DFT results

GeSi$_5$ (100) surface (I$\bar{4}$m2), 5.8 Å slab, dangling bonds saturated with H; PET-OMat-S (machine-learned potential); surface formation energy with respect to the bulk and H$_2$ molecules 0.103 J/m^2
K, (001) film, about 8 Å thick, with Pb for the outermost K; PBE (remark: doubtful); density of electronic states g(E) within roughly 0.2 eV on either side of the Fermi level 1.219 states/eV per atom
GeCo (110) surface (Pm$\bar{3}$m), slab thickness = 10.4 Å; PBE; specific surface energy 0.60 J/m^2
MgAl2 (Cmmm), neutral Al vacancy (site 2 of 3), 36-atom cell; r2SCAN; average nearest-neighbor outward relaxation at the defect site -0.020 Å; maximum host-atom displacement 0.179 Å
InGaP2 (P3m1), Si substituting for In (site 1 of 2), 1 in 8; MACE-MPA-0 (machine-learned potential); energy of substitution 0.39 eV
ordered Si$_{0.5}$Ge$_{0.5}$ (11$\bar{2}$0) surface (P3m1), 6.0 Å slab, dangling bonds saturated with H; rev-vdW-DF2 (remark: doubtful: it includes the strain energy of another functional's geometry); surface formation energy with respect to the bulk and H$_2$ molecules 0.359 J/m^2
wurtzite AlAs (P63mc), (11-20) surface, 8.0 Å film; r2SCAN (remark: doubtful: it includes the strain energy of another functional's geometry); specific surface energy 0.78 J/m^2
PbSiGe$_2$ (P$\bar{4}$m2), gallium on the silicon site (GaSi), 1/8 substitution; PBE (remark: doubtful: it includes the strain energy of another functional's geometry); energy of substitution -0.40 eV
PtCu2 (P-3m1), (11-20) surface, 5.4 Å film; PBEsol (remark: doubtful: it includes the strain energy of another functional's geometry); specific surface energy 2.21 J/m^2
AgLa$_3$GeS$_7$ (P6$_3$); PBEsol; formation energy -1.58 eV per atom
N-phase NbNaO$_3$; MACE-MPA-0 (machine-learned potential); K$_0$ 97 GPa [lab value: NbNaO3 (Pbcm): bulk modulus 157.5 GPa (298 K)]
TiSiC$_2$ (P3m1); PBE; calculated largest energy gap near the Fermi level 0.822 eV; calculated ε(lowest unoccupied) − ε(highest occupied) 0.822 eV
GeZrO$_4$ (100) surface (Cmmm), slab thickness = 6.5 Å; PBEsol; E$_{vac}$ − E$_{VBM}$ 7.95 eV
FeCo (Cmmm); PBE; density of electronic states g(E) within roughly 0.2 eV on either side of the Fermi level 0.830 states/eV per atom; mean magnitude of the group velocity on the Fermi surface 3.776 10⁵ m/s; spin polarization around the Fermi energy -62.33 %; largest atomic spin magnetic moment 2.644 μ_B [lab value: FeCo (ordered CsCl type, Pm-3m): ordered moment 3.05 μB (for Fe, approximate)]
SnSi5N8 (Pm), O substituting for N (site 4 of 8), 6.25% O; r2SCAN; calculated largest energy gap near the Fermi level 1.673 eV; calculated ε(lowest unoccupied) − ε(highest occupied) 0.482 eV
Bi$_2$S$_3$ (R$\bar{3}$m), 2D sheet, 3 ML; rev-vdW-DF2; cleavage energy 0.30 J/m^2
ordered HgS$_{0.5}$Te$_{0.25}$Se$_{0.25}$ (P$\bar{4}$m2), neutral selenium antisite on the tellurium site (SeTe), 32 atoms per supercell, pure elements as reference; revPBE+D3 (remark: doubtful: it includes the strain energy of another functional's geometry); defect formation enthalpy ΔH$_f$ -0.33 eV
TiAl2 (P21/m); PBEsol; density of electronic states g(E) within roughly 0.4 eV on either side of the Fermi level 0.689 states/eV per atom
Mo$_7$Ti (Cmmm), niobium on the molybdenum site (NbMo) (site 1 of 4), 14.3% Nb substitution; r2SCAN; lattice constant a 6.341 Å; unit cell dimension b 8.915 Å; c-axis lattice parameter 4.497 Å; average distance from the dopant site to its 8 nearest neighbors 2.749 Å; relative change in mean atomic volume 1.579 %
Al3As2Sb (P3m1), (11-20) surface, 8.3 Å film; vdW-DF2; electron affinity (EA) 4.07 eV
TiS$_3$, neutral sulfur-site vacancy (VS) (4-fold site) in a sheet, 32-atom host supercell; r2SCAN; workfunction 4.94 eV
C (R-3m); rev-vdW-DF2; cell volume per atom 9.0 Å^3/atom [lab value: C (Fd-3m): volume 5.67 Å³/atom (diffraction)]
Mg3Sc (Pm-3m), (111) surface, 7.8 Å film; PBE; workfunction 3.03 eV
HgPbTe$_2$ (R3m), 2D sheet, 3 ML; r2SCAN+D3(BJ); cleavage energy 0.29 J/m^2